Simulation summary

[vdW-DF-cx] tetragonal Sr2RuS4 (strontium ruthenium sulfide) (#139): electronic DOS in a window of about ±0.2 eV centered on the Fermi energy = 0.691 states/eV per atom
[SOGGA] cubic La3Au3Bi4 intermetallic (#220): computed E_gap = 0.39 eV
[HSE06] Zr4Au4AlGa3 (P-43m), +3% uniaxial strain along [001], other dimensions held: absorption edge at α = 10 μm⁻¹ = 1.294 eV, reflectivity R(λ = 589 nm) = 47.49 %, n at 589 nm = 5.023, extinction coefficient κ (λ = 589 nm) = 1.411, n at 193 nm = 1.369, extinction coefficient κ (λ = 193 nm) = 2.040
[PBEsol+DMFT] Pb2CuO2Cl2 (I4/mmm): max. long-lived d moment (PM state) = 0.824 μB, maximum instantaneous local moment of a d shell = 0.929 μB
[TASK] monoclinic Cd5Mg2S5Se2 (#8): directional harmonic mean hole mass ⟨1/mh*⟩⁻¹ = 0.617 m₀, median photon energy hν for optical transitions = 7.677 eV
[AM05] tetragonal Sc3Co2Zn intermetallic (#123), NSP calculation (remark: doubtful: it includes the strain energy of another functional's geometry): energy relative to the ferromagnetically initialized state = 1.77 meV per Co atom
[WC] kotulskite (PdTe) (P63/mmc), +2.25% shear strain between [1-100] and [0001]: electronic DOS in a window of about ±0.2 eV centered on the Fermi energy = 0.493 states/eV per atom, average Fermi velocity = 5.819 10⁵ m/s
[PET-OMAD-S+D3(BJ) (machine-learned potential)] Sb4SeSTe4 (Pm): formation energy per atom = -0.16 eV atom⁻¹
[r²SCAN+rVV10] rhombohedral ordered Zr0.25Hf0.75Se2 (#166): formation energy per atom = -1.55 eV atom⁻¹
[LDA] trigonal Na2LiCoH6 (sodium lithium cobalt hydride) (#164): Hill shear modulus = 17.91 GPa, Hill-averaged Young's modulus = 43.22 GPa, second-order elastic constant C11 = 63.52 GPa, second-order elastic constant C12 = 13.91 GPa, second-order elastic constant C13 = -3.25 GPa
[LDA] tetragonal ordered CoGa0.8Al0.2 (#123), [110] axis strained uniaxially by +0.75% (remark: doubtful: the average over energy may be far from the value at the Fermi level itself, and can even change the other way): electronic DOS in a window of about ±0.2 eV centered on the Fermi energy = 0.635 states/eV per atom
[r2SCAN] Zn2SSe (Cm), +0.5% uniaxial strain along [100]: maximum distance from S to its first-shell neighbors = 2.365 angstrom, strain averaged over the two transverse directions = -0.148 %
[r²SCAN0] trigonal BeGeNa2Sb2 (#156): computed E_gap = 1.96 eV
[HSE06] orthorhombic Mg2PbSe2Te (#36): average volume per atom = 31.7 Å³ per atom
[r2SCAN] SbNiF6 (R-3), at 3 GPa: net magnetic moment μ = 0.14 μB per atom
[PBEsol] tetragonal ordered Ba0.5Sr0.5FeO3 (#123), collinear up-up-down state: maximum atom-resolved spin moment = 2.835 μB, electronic DOS in a window of about ±0.4 eV centered on the Fermi energy = 0.311 states/eV per atom, spin polarization around the Fermi energy = -9.86 %
[HSE06] tetragonal Na4O5Te (#79): average volume per atom = 12.9 Å³ per atom; vs experimental value: Na4O5Te (P-1): volume = 11.88 Å³/atom (diffraction)
[PBEsol] orthorhombic AlRhCu2Ni2 intermetallic (#44) (remark: without LO-TO splitting): highest Γ-point phonon frequency = 434 cm-1
[MACE-MPA-0 (machine-learned potential)] cubic Gd3SnN (gadolinium tin nitride) (#221): polycrystalline longitudinal sound velocity = 4.201 km/s, polycrystalline transverse sound velocity = 2.395 km/s, θD from the mean sound velocity = 278.5 K
[PBEsol] tetragonal RbCd4Bi3 intermetallic (#123): reflectivity R(λ = 589 nm) = 54.40 %, n at 589 nm = 3.710, extinction coefficient κ (λ = 589 nm) = 3.219, n at 193 nm = 0.502, extinction coefficient κ (λ = 193 nm) = 1.663
[r2SCAN] rhombohedral Ge12Pb3Si (#160): formation energy per atom = 0.16 eV atom⁻¹
[HSE06] orthorhombic AsCaMgPSr (#36), +3.6% biaxial strain parallel to (100): average volume per atom = 27.4 Å³ per atom
[r2SCAN] monoclinic Li3NiH6 (lithium nickel hydride) (#12), same cell size and shape as Li3RhH6: electronic DOS in a window of about ±0.2 eV centered on the Fermi energy = 0.260 states/eV per atom
[GAM] GaSc3N4 (Imm2): formation energy per atom = -0.88 eV atom⁻¹